Simulation summary

Compound	Space group	Case	Functional	Remark	Result	lab value
C₃Si	Pmma	(001)-plane biaxial strain: +3%	WC	-	calculated Eg (direct) 0.561 eV	-
Heusler TiFe₂Al	-	-	r2SCAN	doubtful	calculated electronic band gap 0.00 eV	-
Np₂Rh₂In	P4/mbm	-	PET-OMat-S (machine-learned potential)	-	formation energy -0.31 eV per atom	-
Li₂InGaSe₂Te₂	Fmm2	-	HSE06	-	relative energy vs. C2 ordering 15.19 meV/atom	-
CaCdZnSe₃	Imm2	-	PBEsol	-	volumetric mass density 4.494 g/cc; mean nearest-neighbour distance 2.584 Å; cell length a 4.234 Å; lattice parameter b 4.255 Å; unit-cell edge length c 18.66 Å; avg. NN distance at the Ca site (4 neighbors) 2.789 Å	-
NiPtF₆	P312	-	PBEsol	-	V/N 11.4 Å³ per atom	NiPtF6 (R-3): volume 12.00 Å³/atom (diffraction)
W2SnS6	P3m1	-	LDA	-	density of states within about 0.2 eV of the Fermi energy 0.086 states/eV per atom	-
Ti₂GaC MAX phase	-	-	vdW-DF3-opt2	-	density of states within about 0.2 eV of the Fermi energy 0.352 states/eV per atom	-